Calculated properties

With DFT-PBEsol, we obtain for Eu₂CdBi₂ [Cmc2₁] a density of states within about 0.2 eV of the Fermi energy of 1.172 states/eV per atom, a spin polarisation near the Fermi level of 96.75 % and a largest local magnetic moment (spin contribution) of 6.898 Bohr magnetons.
With SevenNet-l3i5+D3(BJ) (machine-learned potential), we obtain for F [R-3m] (at 2 GPa) (remark: doubtful: it relaxed to a cell whose proportions differ from the given one's by over 8%) a lowest optical phonon frequency at Γ (imaginary shown as negative) of 91.19 cm-1.
Calculations on rock-salt NaBr with DFT-PBEsol (remark: without LO-TO splitting) yield a highest-frequency Γ mode without LO–TO splitting of 137 cm-1. When NaBr (Fm-3m) is measured, the highest zone-centre phonon is 135 cm⁻¹ (film, far-infrared transmission).
With optB88-vdW, we obtain for Sr₂Pt₂GaGe [P4mm] an E_f of -0.71 eV atom⁻¹.
With DFT-PBEsol, we obtain for TaV₂SiC₄ [P3m1] (under biaxial strain of +2% in the (101̄0) plane, other dimensions fixed) (remark: without LO-TO splitting) a highest-frequency Γ mode without LO–TO splitting of 695 cm-1.
Calculations on TiNbIn [I4mm] with DFT-PBEsol (remark: without LO-TO splitting) yield a highest-frequency Γ mode without LO–TO splitting of 223 cm-1.
With DFT-r2SCAN, we obtain for zircon-type LuPO₄ [I4₁/amd] an average volume per atom of 11.5 A^3/atom. Experimentally, LuPO4 (I41/amd) has a volume of 11.40 Å³/atom (diffraction).
With SevenNet-0 (machine-learned potential), we obtain for Ba₂ZnSn [Fm3̄m] a G_H of 5.78 GPa, a Hill-averaged Young's modulus of 15.78 GPa, an elastic constant C11 of 22.03 GPa, an elastic constant C12 of 17.99 GPa, an elastic constant C44 of 11.29 GPa and a VRH Poisson's ratio of 0.364.
With MACE-MPA-0 (machine-learned potential), we obtain for Sr2AgCu [R3m] a G_H of 9.82 GPa, a Hill-averaged Young's modulus of 25.17 GPa, an elastic constant C11 of 39.36 GPa, an elastic constant C12 of 17.32 GPa, an elastic constant C13 of 8.97 GPa and an elastic constant C33 of 28.27 GPa.
Calculations on FePtNi₂B₂ [Fmm2] with optB88-vdW yield a density of states within about 0.4 eV of the Fermi energy of 0.782 states/eV per atom, a spin polarisation near the Fermi level of -25.45 % and a largest local magnetic moment (spin contribution) of 1.895 Bohr magnetons.
With DFT (LDA), we obtain for CuGaSeTe [I2₁2₁2₁] ((100) in-plane biaxial strain of +2.4%) (remark: without LO-TO splitting) a highest-frequency Γ mode without LO–TO splitting of 222 cm-1.
With GAM, we obtain for Pb₄SnS₄Se [R3̄m] ((0001) in-plane biaxial strain of -2%) a total energy per atom referenced to zero strain of 6.000 meV per atom and an average in-plane stress (tensile positive) of -1.631 GPa.
With r2SCAN+rVV10, we obtain for Sb₂SeS₃ [Cm] a harmonic average of the effective mass of holes over crystal directions of 0.443 mₑ.
With DFT-PBEsol, we obtain for Nb₃Mo₂Co [P4/mmm] a density of states within about 0.4 eV of the Fermi energy of 0.916 states/eV per atom.
Calculations on In₂SeBr₄ [I4/mmm] with DFT (LDA) yield an elastic constant C13 of 14.21 GPa, an elastic constant C33 of 26.81 GPa, an elastic constant C44 of 8.73 GPa, a VRH Poisson's ratio of 0.302, an isotropic aggregate V_P of 2.580 km s⁻¹ and a transverse sound velocity v_t of the polycrystalline aggregate of 1.373 km s⁻¹.
Calculations on Hf2RuAl3 [R-3m] with DFT (LDA) yield a density of states within about 0.2 eV of the Fermi energy of 0.806 states/eV per atom.